First-principles data

PdFe intermetallic [P4/mmm], lattice parameters set to NiFe values by PBEsol => bulk modulus B 476 GPa
L12 Cu3Au [Pm-3m] by PBEsol => E_form -0.05 eV atom⁻¹ [measured: formation enthalpy = -29 kJ/mol (320 K)]
Ti3V2CN4 [R-3m], -1.2% uniaxial strain parallel to [11-20] by LDA => c 35.90 angstrom, D_calc 5.927 g cm⁻³, mean nearest-neighbour distance 2.054 angstrom, minimum first-shell coordination distance d_min of C 2.023 angstrom, longest C–X distance (X = first-shell neighbor) 2.030 angstrom, avg. transverse strain εT 0.294 %
hcp iridium [P6_3/mmc] by PET-MAD-S 1.6 (machine-learned potential) (remark: without LO-TO splitting) => highest optical phonon frequency at Γ 202 1/cm
WTe2 (tungsten telluride), free-standing 2D crystal by HSE06 => theoretical band gap 1.67 eV
niobium molybdenum sulfide (NbMoS4), free-standing 2D crystal by PW91 => vacuum work function 6.06 eV
W4S3Se5 [P3m1], +2% equibiaxial strain in (0001) by PBE+D3(BJ) => cell parameter a 3.293 angstrom, c 24.90 angstrom, D_calc 8.709 g cm⁻³, mean nearest-neighbour distance 2.495 angstrom, minimum first-shell coordination distance d_min of Se 2.536 angstrom, longest Se–X distance (X = first-shell neighbor) 2.544 angstrom
Mn2NCl [P3m1], FM spin arrangement by PBEsol => net magnetization 0.69 μB per atom